| Formula | Space group | Case | lab value | Method | Remark | Result |
|---|---|---|---|---|---|---|
| Y2TeO6 | No. 136 | - | - | HSE06 hybrid DFT | - | calculated least direct gap 4.74 eV |
| Ca2Sn5Te8 | No. 123 | - | - | r2SCAN+rVV10 | - | shear modulus 16 GPa; Young's modulus 43 GPa |
| manganese disilicide (MnSi2) | No. 64 | - | - | r2SCAN meta-GGA | - | largest atomic moment 1.60 μB; magnetisation 0.01 T; size of the spin polarisation at Fermi level 4 %; lead of parallel spins over the best other order -64 meV per magnetic atom |
| tetradymite-type Sb2Te2Se | - | - | volume = 30.32 Å³/atom (302 K, diffraction) | r2SCAN meta-GGA | - | volume 32.4 Å³/atom |
| BaLaRhTiO6 | No. 11 | - | - | an optimally tuned hybrid (PBE-based) | - | tuned share of exact exchange at short range 15.5 %; spread of the Wannier function that it's tuned on 1.15 Å² |
| Li10Sr5Ge4SiO20 | P1 | - | - | r2SCAN meta-GGA | - | bulk modulus 90 GPa |
| NaSbOF4 | No. 15 | - | - | r2SCAN+rVV10 | - | volume 14.1 Å³/atom |
| W2ReC3 | No. 189 | - | - | r2SCAN meta-GGA | - | formation energy -0.09 eV/atom |
| TlNdP2S7 | P21/c | - | - | HSE06 hybrid DFT | 4f levels left out | calculated band gap 3.35 eV |
| (131) TaVMo4 surface | No. 65 | - | - | r2SCAN meta-GGA | - | work function 4.57 eV |
| BaYAgTe3 | No. 63 | hydrogen interstitial (H_i) | - | the study of a defect (r2SCAN+rVV10, against HSE06's band edges) | - | defect's formation energy in mid-gap, under the growth that favours it 1.89 eV |
| CaLaCuGaO5 | No. 8 | - | - | HSE06 hybrid DFT | - | calculated least direct gap 3.65 eV |
| SrB2O4 | Pbcn | - | - | r2SCAN meta-GGA | - | bulk modulus 76 GPa |
| ordered Li4Ba1.5Ca1.5Si2N6 | No. 3 | - | - | an estimate of Ce³⁺'s light (r2SCAN+U ΔSCF and a learned potential's force constants) | - | estimated Stokes shift of Ce³⁺ 0.31 eV; estimated width of each of Ce³⁺'s two emission bands at 300 K 234 meV |
| Y2C2Te | Cmcm | (110) surface | - | r2SCAN+rVV10 | - | work function 3.45 eV |
| Ta7Se2S | No. 8 | - | - | r2SCAN+rVV10 | - | net magnetic moment 0.00 μB/atom |
| rutile GeO2 | P42/mnm | - | electronic permittivity = 4.4 (along c) | r2SCAN meta-GGA | - | electronic permittivity by r2SCAN 4.01 |
| (001) Ca3MoO6 surface | No. 14 | - | - | r2SCAN meta-GGA | - | surface energy 1.04 J/m2 |
| Sb2(PO4)2(P2O7) | No. 147 | (0001) surface plane | - | r2SCAN+rVV10 | - | semilocal ionisation energy 10.31 eV; semilocal electron affinity 7.86 eV |
| W(AsO3)(AsO4) | C2 | neutral O vacancy, O-rich | - | r2SCAN+U | - | formation energy 0.55 eV |
| Ag15Ge2P15N32 | No. 82 | - | - | HSE06 hybrid DFT | - | volume 11.1 Å³/atom |
| FeSi-type RuSi | P213 | - | density = 8.3 g/cm³ (cubic, T^4) | r2SCAN meta-GGA | - | density 8.24 g/cm³; energy above competing phases -77 meV/atom; cohesive energy 6.13 eV/atom |
| ordered Rb0.25Na0.25Li1.5Si2O5 | No. 12 | - | - | r2SCAN+rVV10 | - | share of the equilibrium shape on its main form of face 59 %; flatness of the equilibrium shape 3.33; elongation of the equilibrium shape 1.12; sphericity of the equilibrium shape 0.70; formation energy of a 5 nm particle -2.728 eV per atom |
| yttrium dichloride (YCl2) | No. 194 | - | - | r2SCAN+D4 | - | largest atomic moment 0.33 μB; magnetisation 0.00 T; lead of parallel spins over the best other order -1 meV per magnetic atom |